## rhombohedral BiFeO3 (space group R3c), at 5 GPa
PBEsol results
lattice constant a: 5.498 Å
lattice constant c: 13.31 Å
density: 8.941 g/cm³
mean distance to the nearest neighbour: 2.000 Å
shortest distance from Fe to its first shell of neighbours: 1.920 Å
longest distance from Fe to its first shell of neighbours: 2.070 Å
measured: BiFeO3 (rhombohedral R3c) at ambient pressure: density 8.33 g/cm³ (powder, X-ray density, XRD Rietveld); BiFeO3 (R3c) at ambient pressure: a = 5.58, c = 13.857 Å (powder X-ray diffraction)

## Na2MnC2O6 (space group P2_1/c)
PBE+U results
lattice constant a: 5.939 Å
lattice constant b: 8.285 Å
lattice constant c: 6.570 Å
β of the conventional cell: 117.4 °

## Rh2O3(II)-type gallium(III) oxide, biaxial ε∥ = +1.2%, (001) plane
PBEsol results
lattice constant a: 7.455 Å
lattice constant b: 5.078 Å
lattice constant c: 5.077 Å
density: 6.478 g/cm³
mean distance to the nearest neighbour: 1.949 Å
shortest distance from Ga to its first shell of neighbours: 1.936 Å
measured: unstrained Ga2O3 (corundum, R-3c): density 6.44 g/cm³ (calculated from unit cell)

## InTaN2O (space group C2/m), at p = 12 GPa
PBEsol results
lattice constant a: 7.605 Å
lattice constant b: 7.716 Å
lattice constant c: 5.310 Å
density: 9.822 g/cm³
mean distance to the nearest neighbour: 2.029 Å
shortest distance from Ta to its first shell of neighbours: 1.999 Å

## Sr4MoWCr2O12 (space group I4/mmm)
LDA results
remark: not the ground state
lattice constant a: 5.486 Å
lattice constant c: 15.30 Å
density: 6.681 g/cm³
mean distance to the nearest neighbour: 2.052 Å

## CdZnTe2 (space group P-4m2), biaxial ε∥ = -1%, (001) plane
PBE results
lattice constant a: 4.464 Å
lattice constant c: 6.518 Å
density: 5.535 g/cm³
mean distance to the nearest neighbour: 2.727 Å
shortest distance from Cd to its first shell of neighbours: 2.842 Å
longest distance from Cd to its first shell of neighbours: 2.842 Å

## ScRuGe (space group P-62m), biaxial ε∥ = -1.2%, (0001) plane
r2SCAN results
lattice constant a: 6.879 Å
lattice constant c: 3.512 Å
density: 7.569 g/cm³
mean distance to the nearest neighbour: 2.589 Å
shortest distance from Sc to its first shell of neighbours: 2.735 Å
longest distance from Sc to its first shell of neighbours: 2.990 Å
measured: unstrained ScRuGe (P-62m): a = 6.948 Å (Guinier powder X-ray diffraction)

## In2SeS (space group R3m)
PBE+D3(BJ) results
lattice constant a: 3.949 Å
lattice constant c: 24.43 Å
density: 5.143 g/cm³
mean distance to the nearest neighbour: 2.592 Å

## Sn3Ge3Si2 (space group Pmm2), uniaxial [010] strain of -1%
PBEsol results
lattice constant a: 4.176 Å
lattice constant b: 4.181 Å
lattice constant c: 11.98 Å
density: 5.003 g/cm³
mean distance to the nearest neighbour: 2.533 Å
shortest distance from Si to its first shell of neighbours: 2.465 Å

## 1T-vanadium ditelluride, uniaxial [0001] strain of +2%
PBE+D3(BJ) results
lattice constant a: 3.555 Å
lattice constant c: 6.457 Å
density: 7.192 g/cm³
mean distance to the nearest neighbour: 2.676 Å
shortest distance from Te to its first shell of neighbours: 2.676 Å
longest distance from Te to its first shell of neighbours: 2.676 Å
measured: unstrained VTe2 (CdI2 type, P-3m1): a = 3.689, c = 6.405 Å

## Bi7As3 (space group Cm), biaxial ε∥ = -1%, (010) plane
PBE results
lattice constant a: 8.330 Å
lattice constant b: 4.364 Å
lattice constant c: 17.75 Å
density: 8.723 g/cm³
mean distance to the nearest neighbour: 2.869 Å
shortest distance from Bi to its first shell of neighbours: 2.809 Å

## Sr2HfRuO6 (space group P4/mbm), biaxial ε∥ = +2%, (001) plane
r2SCAN results
lattice constant a: 5.705 Å
lattice constant c: 8.063 Å
density: 6.971 g/cm³
mean distance to the nearest neighbour: 2.142 Å
shortest distance from Ru to its first shell of neighbours: 1.989 Å
longest distance from Ru to its first shell of neighbours: 2.019 Å

## Hf2TiVN4 (space group P4mm)
r2SCAN results
lattice constant a: 3.097 Å
lattice constant c: 8.778 Å
density: 10.10 g/cm³
mean distance to the nearest neighbour: 2.078 Å
shortest distance from Ti to its first shell of neighbours: 1.982 Å
longest distance from Ti to its first shell of neighbours: 2.349 Å

## calcite-type gallium borate, biaxial ε∥ = +1.2%, (0001) plane
r2SCAN results
lattice constant a: 4.637 Å
lattice constant c: 14.08 Å
density: 4.884 g/cm³
mean distance to the nearest neighbour: 1.509 Å
shortest distance from Ga to its first shell of neighbours: 2.010 Å
longest distance from Ga to its first shell of neighbours: 2.010 Å
measured: unstrained GaBO3 (R-3c): a = 4.566, c = 14.176 Å (100 K, diffraction)

## GeSi2O6 (space group C222)
r2SCAN results
lattice constant a: 5.118 Å
lattice constant b: 9.016 Å
lattice constant c: 5.650 Å
density: 2.864 g/cm³
mean distance to the nearest neighbour: 1.622 Å
shortest distance from O to its first shell of neighbours: 1.606 Å

## GaSc3O6 (space group R3)
r2SCAN results
lattice constant a: 5.262 Å
lattice constant c: 14.06 Å
density: 4.439 g/cm³
mean distance to the nearest neighbour: 2.016 Å
shortest distance from Ga to its first shell of neighbours: 1.962 Å
longest distance from Ga to its first shell of neighbours: 2.096 Å